Calculated properties

Compound; Symmetry; System; Method; Remark; Result; measured
hexagonal O9 Si3 Sr1 Zr1; P-6c2; absolute temperature 300 K; r²SCAN; -; "lattice thermal conductivity along the a axis 2.7 W m⁻¹ K⁻¹; phonon thermal conductivity along b 2.7 W m⁻¹ K⁻¹; κ_ph ∥ c 4.0 W m⁻¹ K⁻¹"; -
monoclinic Bi1 K1 O2; C2/c; electrons as charge carriers; HSE06 + spin-orbit coupling; -; "Seebeck coefficient α for a doping density of 1e+18/cm³ at 900 K -589 uV/K; Seebeck coefficient α for a doping density of 1e+19/cm³ at 900 K -392 uV/K; Seebeck coefficient α for a doping density of 1e+20/cm³ at 900 K -202 uV/K; Seebeck coefficient α for a doping density of 1e+21/cm³ at 900 K -66 uV/K"; -
TiTaC2; P4/mmm; -; PBEsol + spin-orbit coupling; -; "electrical resistivity along the a axis at 300 K 14 μΩ-cm; resistivity parallel to c at 300 K 13 μΩ-cm"; -
monoclinic P4 Sr3 Zn2; C2/m; -; r2SCAN + spin-orbit coupling; The undoped crystal's own electrons and holes change the coefficient by 10 μV/K or more up to 10²⁰ per cm³ at 300 K, up to 10²⁰ at 600 K and up to 10²⁰ at 900 K, and the second set's often at heavier doping and lower temperature too. Those values, of which some even have their sign reversed, hang on the overlap, and on giving electrons and holes the same relaxation time. r2SCAN can close a real gap. HSE06 gives these bands a gap of 0.26 eV; "undoped Seebeck coefficient along the third-best conducting direction at 300 K 45 uV/K; undoped Seebeck coefficient along the third-best conducting direction at 600 K 64 uV/K; undoped Seebeck coefficient along the third-best conducting direction at 900 K 72 uV/K"; -
NdBO3; P-1; at 600 K; r²SCAN; -; "lattice thermal conductivity along the a axis within a single 100 nm grain 1.4 W m⁻¹ K⁻¹; phonon thermal conductivity in the b direction inside one 100 nm grain 1.4 W m⁻¹ K⁻¹; intragranular κ_lat along the c axis (grain size 100 nm) 1.5 W m⁻¹ K⁻¹"; -
triclinic Cr1 In1 La3 S7; P1; absolute temperature 300 K; r²SCAN; -; "κ_ph 0.69 W m⁻¹ K⁻¹; monoisotopic lattice thermal conductivity 0.69 W m⁻¹ K⁻¹; lattice thermal conductivity at a crystallite size of 100 nm 0.59 W m⁻¹ K⁻¹; lattice thermal diffusivity 0.43 mm²/s; heat capacity at constant volume (C_v) 1.61 MJ/(m³ K); specific-heat-weighted anharmonic phonon linewidth in percent of frequency 4.1"; -
CsCl-type LaTl; Pm-3m; -; PBEsol + spin-orbit coupling; -; "TCR at 300 K 0.34 % per K; electrical resistivity at 77 K 16 μΩ-cm; resistivity of a 8 nm nanowire along the most favorable of the three axes at 300 K 100 μΩ-cm; current-weighted carrier mean free path ℓ (300 K) 6.1 nm; Drude scattering time τ at 300 K 6.8 fs; Wiedemann–Franz estimate of κ_e at T = 300 K 11 W m⁻¹ K⁻¹"; -
hexagonal In2 Se1 Te1; P-6m2; absolute temperature 600 K; r2SCAN+rVV10; -; "median group velocity of heat-carrying phonons along the direction of highest thermal conductivity 1.2 km/s; median relaxation time τ of the heat carriers in the direction of maximum thermal conductivity 16 ps"; -
triclinic Ca1 K2 O7 V2; P-1; -; r²SCAN; -; max. polar LO freq. 983 cm-1; -
monoclinic CsNa2Cl3·2H2O; C2/c; -; r²SCAN; -; volume 17.4 Å³/atom; volume 17.72 Å³/atom (diffraction)
monoclinic Ba1 O5 Ti2; C2/m; electrons as charge carriers; HSE06 + spin-orbit coupling; -; "Seebeck coefficient α for a doping density of 1e+18/cm³ at 900 K -642 uV/K; Seebeck coefficient α for a doping density of 1e+19/cm³ at 900 K -444 uV/K; Seebeck coefficient α for a doping density of 1e+20/cm³ at 900 K -251 uV/K; Seebeck coefficient α for a doping density of 1e+21/cm³ at 900 K -92 uV/K"; -
rhombohedral Cu1 K5 Sb2; R-3m; -; HSE06 + spin-orbit coupling; -; relaxation-time-normalized electrical conductivity of the undoped crystal at 900 K 0.0015 ×10¹⁸ per Ω m s; -
monoclinic Ag2 F8 Sn1 Sr1; P2/m; -; r²SCAN; -; "one-dimensional rms displacement of Ag atoms at 298 K 0.143 Å; one-dimensional rms displacement of Sr atoms at 298 K 0.114 Å; one-dimensional rms displacement of Sn atoms at 298 K 0.110 Å; one-dimensional rms displacement of F atoms at 298 K 0.143 Å"; -
orthorhombic Si2 Zr1; Cmcm; -; r²SCAN; -; "mean linear CTE at 300 K 8.5 ×10⁻⁶ K⁻¹; average linear CTE (300–1000 K) 9.4 ×10⁻⁶ K⁻¹; α_L (full QHA, 300 K) 8.8 ×10⁻⁶ K⁻¹; electronic thermal expansion coefficient α_el 0.1 ×10⁻⁶ K⁻¹; thermodynamic Gruneisen parameter (300 K) 1.48; thermal pressure coefficient γ_V at 300 K 3.2 MPa/K"; linear thermal expansion coefficient 8.6 10⁻⁶/K (rhombic)
rhombohedral P2 Se6 Ti1; R3; -; r2SCAN+rVV10; -; "max. phonon frequency 516 cm-1; average phonon frequency 200 cm-1; Debye temperature Θ_D based on the mean phonon frequency ⟨ω⟩ 384 K; width of the widest forbidden frequency range between phonon bands 86 cm-1; phonon zero-point energy E_ZP 37.2 meV per atom; heat capacity per unit mass at constant volume and 298 K 0.347 J g⁻¹ K⁻¹"; -
TiNiGe; Pnma; holes; HSE06 + spin-orbit coupling; -; "Seebeck coefficient α for a doping density of 1e+18/cm³ at 300 K -32 uV/K; Seebeck coefficient α for a doping density of 1e+19/cm³ at 300 K -32 uV/K; Seebeck coefficient α for a doping density of 1e+20/cm³ at 300 K -18 uV/K; Seebeck coefficient α for a doping density of 1e+21/cm³ at 300 K 46 uV/K"; -
YCuOS; P4/nmm; electrons; HSE06 + spin-orbit coupling; -; "Seebeck coefficient α for a doping density of 1e+18/cm³ at 900 K -524 uV/K; Seebeck coefficient α for a doping density of 1e+19/cm³ at 900 K -329 uV/K; Seebeck coefficient α for a doping density of 1e+20/cm³ at 900 K -157 uV/K"; -
trigonal Ca1 F6 Sr1 V1; P-31c; -; r2SCAN+U; -; "rms vibrational amplitude of fluorine in the c direction at 298 K 0.147 Å; rms vibrational amplitude of fluorine in a direction perpendicular to c at 298 K 0.130 Å"; -
triclinic In2 S1 Se3 Zn1; P1; electrons as charge carriers; r2SCAN + spin-orbit coupling; -; "Seebeck coefficient α for a doping density of 1e+18/cm³ at 300 K -266 uV/K; Seebeck coefficient α for a doping density of 1e+19/cm³ at 300 K -102 uV/K; Seebeck coefficient α for a doping density of 1e+20/cm³ at 300 K -28 uV/K"; -
trigonal Mo1 Se4 Te4 W3; P3m1; -; r2SCAN+rVV10 and r2SCAN; -; mean LO phonon frequency ω_LO 29 meV; -
trigonal Ca1 Mn8 S16; P-3m1; absolute temperature 600 K; r2SCAN+rVV10; "metallic, and in good metals electrons carry most of the heat; the lattice part leaves out scattering by electrons, so may be too high"; "κ_ph 3.4 W m⁻¹ K⁻¹; monoisotopic lattice thermal conductivity 3.5 W m⁻¹ K⁻¹; lattice thermal conductivity at a crystallite size of 100 nm 2.9 W m⁻¹ K⁻¹; lattice thermal diffusivity 1.6 mm²/s; heat capacity at constant volume (C_v) 2.09 MJ/(m³ K); specific-heat-weighted anharmonic phonon linewidth in percent of frequency 2.3"; -
trigonal Bi1 Mg2 Sb1 Sr1; P3m1; electrons as charge carriers; HSE06 + spin-orbit coupling; -; "Seebeck coefficient α for a doping density of 1e+18/cm³ at 600 K -599 uV/K; Seebeck coefficient α for a doping density of 1e+19/cm³ at 600 K -402 uV/K; Seebeck coefficient α for a doping density of 1e+20/cm³ at 600 K -212 uV/K; Seebeck coefficient α for a doping density of 1e+21/cm³ at 600 K -64 uV/K"; -
orthorhombic Co1 La3 O6; Cmc21; absolute temperature 600 K; r2SCAN+U; -; "upper cut-off frequency enclosing 50% of the integrated spectral thermal conductivity κ(ω) for 100 nm grains 51 cm-1; upper cut-off frequency enclosing 90% of the integrated spectral thermal conductivity κ(ω) for 100 nm grains 224 cm-1"; -
cubic Au3 Pr3 Sb4; I-43d; absolute temperature 300 K; r2SCAN+rVV10; -; "upper cut-off frequency enclosing 50% of the integrated spectral thermal conductivity κ(ω) for 100 nm grains 35 cm-1; upper cut-off frequency enclosing 90% of the integrated spectral thermal conductivity κ(ω) for 100 nm grains 94 cm-1"; -
monoclinic Hf2 S3 Se3; Pm; electrons as charge carriers; r2SCAN + spin-orbit coupling; The undoped crystal's own electrons and holes change the coefficient by 10 μV/K or more up to 10¹⁹ per cm³ at 900 K, and the second set's often at heavier doping and lower temperature too. Those values hang on the gap, and on giving electrons and holes the same relaxation time. r2SCAN usually makes a gap too narrow. HSE06 gives these bands a gap of 1.21 eV; "Seebeck coefficient α for a doping density of 1e+18/cm³ at 900 K -260 uV/K; Seebeck coefficient α for a doping density of 1e+19/cm³ at 900 K -488 uV/K; Seebeck coefficient α for a doping density of 1e+20/cm³ at 900 K -319 uV/K; Seebeck coefficient α for a doping density of 1e+21/cm³ at 900 K -127 uV/K"; -
BaSrZnAs2; Cmc21; -; r2SCAN and r2SCAN+rVV10; -; "n_a 3.093; refractive index for light polarized along the b axis 3.057; refractive index n_c (E ∥ c) 3.085"; -
Ca4Sb2Te; I-42d; electrons; HSE06 + spin-orbit coupling; -; "maximum power factor per unit relaxation time (PF/τ) at 300 K 25 ×10¹⁰ W/(m K² s); maximum power factor per unit relaxation time (PF/τ) at 600 K 44 ×10¹⁰ W/(m K² s); maximum power factor per unit relaxation time (PF/τ) at 900 K 55 ×10¹⁰ W/(m K² s)"; -
stibioclaudetite (SbAsO3); P21/c; holes; r2SCAN + spin-orbit coupling; -; "maximum power factor per unit relaxation time (PF/τ) at 300 K 14 ×10¹⁰ W/(m K² s); maximum power factor per unit relaxation time (PF/τ) at 600 K 22 ×10¹⁰ W/(m K² s); maximum power factor per unit relaxation time (PF/τ) at 900 K 24 ×10¹⁰ W/(m K² s)"; -
orthorhombic O4 Sr1 Y2; Cmcm; free holes; r2SCAN + spin-orbit coupling; -; "Seebeck coefficient α for a doping density of 1e+18/cm³ at 900 K 840 uV/K; Seebeck coefficient α for a doping density of 1e+19/cm³ at 900 K 642 uV/K; Seebeck coefficient α for a doping density of 1e+20/cm³ at 900 K 444 uV/K; Seebeck coefficient α for a doping density of 1e+21/cm³ at 900 K 249 uV/K"; -
NiPdSi2; P21/m; at 600 K; r²SCAN; "metallic, and in good metals electrons carry most of the heat; by r2SCAN, their part is 47 W/(m K) at 300 K; the lattice part leaves out scattering by electrons, so may be too high"; "κ_ph 3.0 W m⁻¹ K⁻¹; monoisotopic lattice thermal conductivity 3.0 W m⁻¹ K⁻¹; lattice thermal conductivity at a crystallite size of 100 nm 2.3 W m⁻¹ K⁻¹; lattice thermal diffusivity 0.99 mm²/s; heat capacity at constant volume (C_v) 3.00 MJ/(m³ K); specific-heat-weighted anharmonic phonon linewidth in percent of frequency 3.4"; -
La2ZnTi2O8; P-4m2; -; r²SCAN; signs depend on the cell's orientation; "electronic contribution to the Pockels coefficient r13 -0.12 pm/V; electronic contribution to the Pockels coefficient r51 -0.12 pm/V"; -
ZrTe4; P4/mcc; -; r²SCAN; -; "dimensionless electron–phonon coupling (EPC) strength λ 0.20; relative contribution of the three lowest phonon branches to λ 23 %; superconducting critical temperature T_c 0.00 K; T_c (anisotropic) 0.00 K; electronic heat capacity coefficient renormalised by electron-phonon coupling 3.0 mJ/(K² mol of formula units); total DOS at the Fermi level (both spins) 0.21 per eV per atom"; -